How well do first-principles methods describe RbYbO2 (R-3m)?

Density: calculated: hybrid DFT (HSE06) 7.436 g/cm³; DFT (r2SCAN) 7.35 g/cm³ | lab: 7.4 g/cm³
Volume: calculated: DFT (r2SCAN) 16.42 Å³/atom; DFT (PBEsol) 15.94 Å³/atom; hybrid DFT (HSE06) 16.22 Å³/atom; MACE-MPA-0 (machine-learned potential) 17.49 Å³/atom | lab: 16.15 Å³/atom (diffraction)
Lattice constant c: calculated: DFT (r2SCAN) 19.42 Å; hybrid DFT (HSE06) 19.44 Å | lab: 19.24 Å (diffraction)
Lattice constant a: calculated: DFT (r2SCAN) 3.426 Å; hybrid DFT (HSE06) 3.4 Å | lab: 3.41 Å (diffraction)